Comparing methods with experiment: volume

### Bi2(SeO3)3 (P21/c)
| source | value | notes |
|---|---|---|
| r²SCAN | 15.62 Å³/atom | calculated |
| HSE06 | 16.31 Å³/atom | calculated |
| r2SCAN+rVV10 | 15 Å³/atom | calculated |
| experiment | 15.25 Å³/atom | 293 K, diffraction |

### monoclinic CuO
| source | value | notes |
|---|---|---|
| HSE06 | 10.84 Å³/atom | calculated |
| LDA | 10.27 Å³/atom | calculated |
| r²SCAN | 10.76 Å³/atom | calculated |
| experiment | 10.13 Å³/atom | diffraction |
| experiment | 10.11 Å³/atom | diffraction |

### C4H8N10O2 (P-1)
| source | value | notes |
|---|---|---|
| r2SCAN+rVV10 | 8.92 Å³/atom | calculated |
| experiment | 9.41 Å³/atom | 296 K, diffraction |

### C6H10BF4N3O2 (P21)
| source | value | notes |
|---|---|---|
| r2SCAN+rVV10 | 8.33 Å³/atom | calculated |
| experiment | 8.96 Å³/atom | 293 K, diffraction |

### Ca(SCN)2·2H2O (Pnma)
| source | value | notes |
|---|---|---|
| r2SCAN+rVV10 | 13.56 Å³/atom | calculated |
| experiment | 14.14 Å³/atom | diffraction |

### Pr2Co2SiC (Immm)
| source | value | notes |
|---|---|---|
| r²SCAN | 18.07 Å³/atom | calculated |
| PBE | 18.13 Å³/atom | calculated |
| experiment | 18.31 Å³/atom | 296 K, diffraction |

### YbAu3 (Pmmn)
| source | value | notes |
|---|---|---|
| r2SCAN+rVV10 | 19.18 Å³/atom | calculated |
| r²SCAN | 18.96 Å³/atom | calculated |
| PBEsol | 18.89 Å³/atom | calculated |
| experiment | 18.70 Å³/atom | diffraction |

### C8H22I6N2 (P-1)
| source | value | notes |
|---|---|---|
| r2SCAN+rVV10 | 13.4 Å³/atom | calculated |
| experiment | 13.78 Å³/atom | 100 K, diffraction |